Calculated properties

| Formula | Space group | Case | Functional | Remark | Result | experimental value |
|---|---|---|---|---|---|---|
| Mo₂SSe₃ | P3̄m1, #164 | +1.5% equibiaxial strain in (0001) | r2SCAN+D3(BJ) | - | lattice parameter along the a axis 3.314 angstrom; cell parameter along the c axis 25.53 angstrom; theoretical density 6.302 g/cm3; avg. NN distance rNN 2.497 angstrom; shortest Mo–neighbor distance in the first coordination shell 2.429 angstrom; largest Mo–ligand distance in the first coordination shell 2.536 angstrom | - |
| ZnGeO₂ | Cmc2₁, #36 | - | revPBE | - | CBM effective mass 0.35 mₑ | - |
| Cd₄ZnSe₅ | I4̄m2, #119 | - | PET-MAD-S 1.6 (machine-learned potential) | - | ΔEf -0.78 eV atom⁻¹ | - |
| GaAlNP | P3m1, #156 | -0.8% equibiaxial strain in (0001) | r²SCAN | without LO-TO splitting | top zone-centre optical mode 715 cm^-1 | - |
| thallium monochloride | Fm3̄m, #225 | - | GGA-PBE | doubtful | incompressibility 19 GPa | TlCl (Pm-3m): bulk modulus 23.8 GPa |
| Ti₃PtS₈ | R3̄m, #166 | - | HSE | - | theoretical E_gap 0.85 eV | - |
| NbMo₂CN₂ | P6̄m2, #187 | - | DFT-LDA | - | DOS within ~0.2 eV of EF 0.287 states/eV per atom | - |
| t-hafnium(IV) oxide | - | uniaxial strain ε = +3% along [100] | GGA-PBE | - | average volume per atom 11.5 Å³ per atom | unstrained HfO2 (P21/c): volume 11.53 Å³/atom (diffraction) |
| Ni₂Sn | P6₃/mmc, #194 | - | revTPSS | - | DOS within ~0.2 eV of EF 0.600 states/eV per atom | - |
| LuTaO4 | P-4m2 | - | GGA-PBE | doubtful: it includes the strain energy of another functional's geometry | ΔEf -2.95 eV atom⁻¹ | - |
| Li₂Mg₂NP | R3m, #160 | - | PBE+D3(BJ) | - | CBM effective mass 0.17 mₑ | - |
| AgCu₅Cl₆ | P3m1, #156 | - | PET-OMat-S+D3(BJ) (machine-learned potential) | - | average volume per atom 19.7 Å³ per atom | - |